Simulation summary

Crystal	Symmetry	Case	Functional	Remark	Result	measured
AgGe₂InO₆	R-3, #148	-	SCAN	doubtful: it includes the strain energy of another functional's geometry	E_form -1.46 eV per atom	-
BaI2	Fm-3m	-	DFT (PBEsol)	-	calculated E_g 3.42 eV	-
O₆Si₂Sn	C2, #5	at 8 gigapascals	AM05	-	conduction-band effective mass 0.52 m_e	-
ScYOsMg	F-43m	-	DFT (PBEsol)	-	density of states within about 0.2 eV of the Fermi energy 0.678 states/eV per atom; average v_F 3.996 10⁵ m/s	-
BNO₂	-	two-dimensional structure, -0.5% in-plane uniaxial strain perpendicular to the shortest lattice vector	DFT (LDA)	doubtful	electron affinity χ 7.53 eV	-
Br₄Ca₃F₂	I4/mmm, #139	-	DFT (r2SCAN)	doubtful: it includes the strain energy of another functional's geometry	E_form -2.84 eV per atom	-
CdMnTe₂ (cadmium manganese telluride)	Pmmm, #47	-	DFT (PBE)	-	largest atomic spin magnetic moment 4.211 μB	-
Rh-Co compound RhCo	P-6m2, #187	-	PET-OMat-S (machine-learned potential)	-	bulk elastic modulus 141 GPa	-
ordered K₀.₅Na₁.₅Ga₃	I4mm, #107	(001) in-plane biaxial strain of +3%, no out-of-plane cell relaxation	DFT (LDA)	-	average nearest-neighbour interatomic distance 2.778 Å; smallest first-neighbour distance of gallium 2.465 Å; longest Ga bond length in the first coordination shell 3.324 Å	-
Co-Ag-Cu compound Co₉Ag₂Cu	Pm, #6	under +4.5% shear between [100] and [010]	PET-OMat-S (machine-learned potential)	-	total energy per atom referenced to zero strain 4.858 meV atom⁻¹; shear stress component 2.840 GPa	-
Li2TaNbO6	R3	+1.5% biaxial strain in the (0001) plane	HSE06@PBE	-	calculated E_g 5.99 eV	-
MgFeO₂ (magnesium iron oxide)	R-3m, #166	-	optB86b-vdW	-	net magnetization 1.00 Bohr magnetons per atom	-
Pb₂SnTiO₆ (lead tin titanium oxide)	P2₁/c, #14	-	DFT (PBEsol)	-	volume per atom 12.7 Å³ per atom	-
CaGe₂ (calcium germanide)	I4/mmm, #139	-	DFT (LDA)	-	density of states within about 0.2 eV of the Fermi energy 0.423 states/eV per atom; average v_F 8.684 10⁵ m/s; modulus of rigidity (Hill average) 20.00 GPa; polycrystalline Young's modulus (Hill) 53.84 GPa; relative total energy (R-3m phase taken as zero) 185.0 meV atom⁻¹; Poisson's ratio (Voigt–Reuss–Hill average) 0.346	-
ordered Ta₀.₂₅Nb₀.₇₅As₀.₂₅P₀.₇₅	Pmm2, #25	-	MACE-MPA-0 (machine-learned potential)	without LO-TO splitting	highest phonon wavenumber at q = 0 (without LO–TO splitting) 301 cm⁻¹	-
PtGe (platinum germanide)	P2₁3, #198	same cell size and shape as CoGe	DFT (LDA)	-	average nearest-neighbour interatomic distance 2.369 Å; avg. NN distance at the Pt site (13 neighbors) 2.609 Å	-
Y₅GaN₆ (yttrium gallium nitride)	P-6m2, #187	-	DFT (PBEsol)	-	conduction-band effective mass 0.34 m_e	-
Li₈WO₆ (lithium tungsten oxide)	R-3, #148	ε_biax = -3% in the (0001) plane	DFT (PBE)	doubtful	density of states within about 0.4 eV of the Fermi energy 0.430 states/eV per atom	-
Ta₆Fe₈Ni₈Ge₇ (tantalum iron nickel germanide)	Fm-3m, #225	-	DFT (PBE)	-	largest atomic spin magnetic moment 1.330 μB	-
Ga₂YN₃ (gallium yttrium nitride)	Immm, #71	-	DFT (PBE)	-	conduction-band effective mass 0.11 m_e	-
CPbPtSn	P3m1, #156	at 12 gigapascals	PET-OMat-S (machine-learned potential)	-	volume per atom 19.0 Å³ per atom	-
InGaSSe	P-6m2	-1% biaxial strain in the (0001) plane	PBE+D3(BJ)	-	volume per atom 24.7 Å³ per atom	-
Tl2BC2	I4/mmm	-	DFT (PBEsol)	-	density of states within about 0.2 eV of the Fermi energy 0.280 states/eV per atom	-
Cd₂Cl₃P₃Zr₂	C2/m, #12	-	SevenNet-0+D3(BJ) (machine-learned potential)	-	E_form -0.84 eV per atom	-
Chevrel-phase BaMo₆S₈	-	ε_biax = -1.5% in the (0001) plane	BLYP	-	density of states within about 0.4 eV of the Fermi energy 0.491 states/eV per atom	-
ordered Sn₀.₂Ge₀.₈Se	R3m, #160	-	revPBE	-	E_form -0.29 eV per atom	-
LiCrO₂ (lithium chromium oxide)	C2/m, #12	-	SCAN	-	largest atomic spin magnetic moment 2.771 μB	LiCrO2 (R-3m): ordered moment = 2.68 μB (for Cr, give or take 0.13)
Rb2PbGeO4	C2	-	DFT (r2SCAN)	-	volume per atom 21.4 Å³ per atom	-
Hf₃W₃Zr₂C₄ (hafnium tungsten zirconium carbide)	P3m1, #156	-	DFT (r2SCAN)	-	density of states within about 0.4 eV of the Fermi energy 0.599 states/eV per atom	-
O₂Si	P6₂22, #180	at 4 gigapascals	DFT (PBE)	-	calculated E_g 5.61 eV	O2Si (phase not stated) at ambient pressure: band gap = 9.0 eV (indirect)
Ni-Fe-Co compound NiFe₂Co	I4/mmm, #139	-	MEAM (force field)	doubtful: it relaxed to a cell whose proportions differ from the given one's by over 8%	bulk elastic modulus 199 GPa	-
TaNb4CN4	Amm2	at 12 GPa	DFT (PBE)	-	density of states within about 0.2 eV of the Fermi energy 0.316 states/eV per atom	-